First-principles data

| Formula | Symmetry | Case | Theory | Mean atomic volume [A^3/atom] | measured |
|---|---|---|---|---|---|
| Nb$_{2}$TaCN$_{2}$ | Immm | - | PBEsol | 10.7 | - |
| MgCd2SnO4 | P3m1 | - | LDA | 15.3 | - |
| Ti$_{5}$C$_{2}$N$_{3}$ | R$\bar{3}$m | (0001) in-plane biaxial strain of -2% | PBEsol | 9.3 | - |
| TiZrBa$_{2}$O$_{6}$ | P4/mmm | (110) in-plane biaxial strain of -1.5% | PBE | 13.8 | - |
| AlRu$_{2}$Mo | Fm$\bar{3}$m | - | PET-OMat-S (machine-learned potential) | 14.2 | - |
| dhcp cobalt metal | P6$_{3}$/mmc | - | r2SCAN+rVV10 | 10.6 | Co (Fm-3m): volume 11.13 Å³/atom (diffraction) |
| In2TeS | Fmmm | +1% biaxial strain in the (100) plane | PBE | 31.4 | - |
| Nb$_{3}$ZrSi$_{4}$ | Pm | - | PBEsol | 15.6 | - |